| formula | space group | system | method | remark | result | measured |
|---|---|---|---|---|---|---|
| CsCdAs | - | (100)-cut slab, about 9 Å thick (on the ordered crystal's own axes), with P for the outermost As | HISS | - | calculated minimum direct energy gap 1.302 eV | - |
| Ga2AlP3 | Cc | - | HSEsol | - | calculated minimum direct energy gap 2.607 eV | - |
| Sr4SbBr5 | C2/m | - | sX-LDA | - | calculated minimum direct energy gap 1.736 eV | - |
| InGa3Al2N6 | P31m | (10-10) facet, 14.5 Å film | DFT (LDA) | - | calculated minimum direct energy gap 1.901 eV | - |
| Pb2HgO2Cl2 | C2/m | (010) facet, 3.9 Å film | DFT-HSE06 | - | calculated minimum direct energy gap 4.153 eV | - |
| BiRhBr6 | C2 | sheet, 1 layer | DFT (LDA) | - | calculated minimum direct energy gap 1.503 eV | - |
| SrCuO4 | P-1 | (001) surface, 6.1 Å film | DFT-HSE06 | doubtful: the gap is so narrow that the bands may be crossed or inverted | calculated minimum direct energy gap 0.033 eV | - |
| Mg2Ga2S5 | P-3m1 | two-dimensional structure, 1 layer | TASK | - | calculated minimum direct energy gap 2.831 eV | - |
| MgCd3Zn2S6 | - | (10-10)-cut slab, about 12 Å thick ({11-20} on the underlying hexagonal axes), with O for the outermost S | DFT-PBEsol | - | calculated minimum direct energy gap 1.834 eV | - |
| Li2CaAg2As2 | R-3m | - | HISS | doubtful | calculated minimum direct energy gap 0.845 eV | - |
| ordered CdS0.5Te0.5 | R3m | - | DFT-HSE06 | - | calculated minimum direct energy gap 0.887 eV | - |
| Ba2PbF6 | Immm | - | HISS | - | calculated minimum direct energy gap 7.410 eV; direction-averaged hole mass mh (harmonic mean) 2.892 m_0 | - |
| Sr4PbS5 | I4/m | (110) facet, 13.3 Å film | DFT-r2SCAN | - | calculated minimum direct energy gap 2.797 eV | - |
| TiS2 | C2/m | two-dimensional structure, 4 layers | HSE06+D3(BJ) | - | calculated minimum direct energy gap 1.132 eV | - |
| Cs2AgAuTe2 | P-6m2 | - | HSE12 | - | calculated minimum direct energy gap 0.498 eV | - |
| RaAg2SnSe4 | I222 | (001) facet, 8.5 Å film | DFT-PBEsol | - | calculated minimum direct energy gap 0.955 eV | - |
| Zr2N2O | I4/mmm | (100) surface, 10.0 Å film | DFT-HSE06 | - | calculated minimum direct energy gap 3.565 eV | - |
| β-cristobalite-type GeO2 | I-42d | (110) facet, 7.2 Å film | PBE0@PBE | - | calculated minimum direct energy gap 5.035 eV | bulk GeO2 (rutile, P42/mnm): band gap = 4.68 eV (10 K, optical absorption) |
| half-Heusler TiIrAs | F-43m | (110) facet, 4.2 Å film | vdW-DF3-opt1 | doubtful: the gap is so narrow that the bands may be crossed or inverted | calculated minimum direct energy gap 0.201 eV | - |
| TlCl | Fm-3m | - | TASK | - | calculated minimum direct energy gap 4.528 eV | TlCl (CsCl structure, Pm-3m): smallest direct gap = 3.41 eV (4.2 K, X6+ to X6-) |
| SrCaMgP2 | - | (110)-cut slab, about 8 Å thick (on the ordered crystal's own axes), with Ba for the outermost Ca | DFT-PBEsol | - | calculated minimum direct energy gap 0.770 eV | - |
| Ag2GeS3 | Imm2 | (100) facet, 5.7 Å film | DFT-HSE06 | - | calculated minimum direct energy gap 2.067 eV | bulk Ag2GeS3 (Cmc21): smallest direct gap = 2.13 eV (powder, UV-vis diffuse reflectance) |
| CsHO | Pnma | (010) surface, 8.6 Å film | WC | doubtful | calculated minimum direct energy gap 3.294 eV | - |
| CdAt2 | P-3m1 | sheet, 1 layer | HLE16 | - | calculated minimum direct energy gap 2.849 eV | - |
| Pt3Se4Te2 | Cm | two-dimensional structure, 2 layers | HSE06+D3(BJ) | - | calculated minimum direct energy gap 0.604 eV | - |
| Ge3SSeTe | Cm | (010) facet, 4.0 Å film | HSEsol | - | calculated minimum direct energy gap 1.594 eV | - |
| K2HgCl4 | C2/m | - | WC | - | calculated minimum direct energy gap 2.777 eV | - |
| BaCu2Te2 | Pnma | - | DFT-HSE06 | - | calculated minimum direct energy gap 1.356 eV | - |
| ordered Cd0.25Zn0.75S0.5Te0.5 | P3m1 | (11-20) facet, 10.3 Å film | DFT-r2SCAN | - | calculated minimum direct energy gap 1.899 eV | - |
| ScSe2 | C2/m | - | DFT-HSE06 | - | calculated minimum direct energy gap 1.705 eV | - |
| InGa2AlP4 | P3m1 | (11-20) surface, 9.8 Å film | HISS | - | calculated minimum direct energy gap 2.714 eV | - |
| NaNiO6I | P312 | - | DFT-HSE06 | - | calculated minimum direct energy gap 3.412 eV | - |